Simulation summary

VTaC2 (P-6) (+1.2% biaxial strain in the (11-20) plane) was studied in GGA-PBE, where its computed band gap equals 0.00 eV.
Within HSE06 hybrid DFT, γ-HMnO₂ (P2₁/c) (at 8 GPa) is found to have a computed band gap of 2.94 eV.
Within GGA-PBEsol, willemite-II Si3N4 (I-43d) (+2.4% uniaxial strain along [001]) is found to have a computed band gap of 3.78 eV. When unstrained Si3N4 (Fd-3m) is measured, the band gap is 4.85 eV (powder, soft X-ray emission and absorption).
Within PBE0@PBE, Al2AsP (P-4m2) (-1.5% uniaxial strain along [001]) is found to have a computed band gap of 2.47 eV.
An ultrathin sheet of ZrSSe was studied in HSE06 hybrid DFT, where its computed band gap equals 1.30 eV.
rhombohedral Bi₂RuFeO₆ (R3) was studied in vdW-DF-C09 (remark: not the ground state), where its computed band gap equals 0.00 eV.
Within GGA-PBE, trigonal TaNbC (P3m1) ((0001) in-plane biaxial strain of -1.5%) is found to have a computed band gap of 0.00 eV.
Within HSE06@PBE, monoclinic ordered In₀.₃₇₅Al₀.₆₂₅Sb (Cm) is found to have a computed band gap of 1.41 eV.